CaIn2 (R-3m) by DFT-PBEsol => E_f -0.25 eV atom⁻¹
ReMo3SSe7 (Pm) by TM (remark: doubtful: it includes the strain energy of another functional's geometry) => E_f -0.63 eV atom⁻¹
Pd8Mn (I4/mmm) by MACE-MPA-0 (machine-learned potential) => E_f -0.12 eV atom⁻¹
Sc2NbSb (P4/mmm) by DFT (LDA) (remark: doubtful: it includes the strain energy of another functional's geometry) => E_f -0.37 eV atom⁻¹
Pt5Al3 (Pbam) by DFT-PBEsol => E_f -0.92 eV atom⁻¹; vs lab value: formation enthalpy = -704 kJ/mol (quoted from the de Boer and Pretorius compilations)
TaSn2S4Se2 (C2/m) by TM (remark: doubtful: it includes the strain energy of another functional's geometry) => E_f -0.64 eV atom⁻¹
BaLuLiTe3 (P2_1/m) by PET-MAD-S 1.6+D3(BJ) (machine-learned potential) => E_f -1.70 eV atom⁻¹
Y4Ni3Pt (P4/mmm) by DFT-PBEsol => E_f -0.55 eV atom⁻¹
Mg3HgZnSe5 (R3m) by PET-MAD-S 1.6 (machine-learned potential) => E_f -1.09 eV atom⁻¹
LaZnGa (Imm2) by rMS-RPBEl (remark: doubtful: it includes the strain energy of another functional's geometry) => E_f -0.57 eV atom⁻¹
SrCoCu4 (P-6m2) by PET-OMat-S (machine-learned potential) => E_f 0.04 eV atom⁻¹
Sr2HfNbSe6 (P4/mmm) by r2SCAN+rVV10 (remark: doubtful: it includes the strain energy of another functional's geometry) => E_f -1.46 eV atom⁻¹
Ti4MnCu (P4/mmm) by DFT-PBEsol => E_f -0.13 eV atom⁻¹
Ti3GaN (Cmcm) by DFT-PBEsol => E_f -1.18 eV atom⁻¹
Li2CrCl4 (C2/m) by DFT-HSE06 => E_f -1.72 eV atom⁻¹
La12Zn3Al (P4/mmm) by PET-OMat-S (machine-learned potential) => E_f -0.09 eV atom⁻¹
TaAg (Cmme) by MACE-MPA-0 (machine-learned potential) => E_f 0.12 eV atom⁻¹
InGa3P2Sb2 (I-4m2) by PET-OMat-S (machine-learned potential) => E_f -0.17 eV atom⁻¹
CoBiO (R-3m) by DFT-PBEsol => E_f -0.35 eV atom⁻¹
K2AgYb3S6 (C2/m) by SevenNet-l3i5 (machine-learned potential) (remark: doubtful: it relaxed to a cell whose proportions differ from the given one's by over 8%) => E_f -1.19 eV atom⁻¹
CS2 (Pbcn) by r2SCAN+rVV10 (remark: doubtful: it includes the strain energy of another functional's geometry) => E_f 0.20 eV atom⁻¹
Cr3Hf2Ta3C8 (P2/m) by vdW-DF2 (remark: doubtful: it includes the strain energy of another functional's geometry) => E_f -0.34 eV atom⁻¹
Zr4CoNiGe2Si2 (Cm) by r2SCAN+rVV10 (remark: doubtful: it includes the strain energy of another functional's geometry) => E_f -0.91 eV atom⁻¹
TiIr3SiGe (P-6m2) by mBEEF (remark: doubtful: it includes the strain energy of another functional's geometry) => E_f -0.11 eV atom⁻¹
Mn3Pt (P-4m2) by MACE-MPA-0 (machine-learned potential) (remark: doubtful) => E_f -0.20 eV atom⁻¹
Zr3TaAu8 (Immm) by SevenNet-0 (machine-learned potential) => E_f -0.41 eV atom⁻¹
In2Ga2Al3P7 (R3m) by PET-MAD-S 1.6 (machine-learned potential) => E_f -0.54 eV atom⁻¹
Sb2Ga2Se3Te3 (R3m) by r2SCAN+D3(BJ) => E_f -0.27 eV atom⁻¹
TiO2 (I41/amd) by SevenNet-0+D3(BJ) (machine-learned potential) => E_f -2.92 eV atom⁻¹; vs lab value: TiO2 (tetragonal (γ)): formation enthalpy = -944 kJ/mol (298 K)
PbGe14Si (P3m1) by SCAN (remark: doubtful: it includes the strain energy of another functional's geometry) => E_f 0.07 eV atom⁻¹
Mg7Sn (P-6m2) by OFR2 => E_f -0.04 eV atom⁻¹
AgAu5P (P4/mmm) by DFT-PBEsol => E_f 0.06 eV atom⁻¹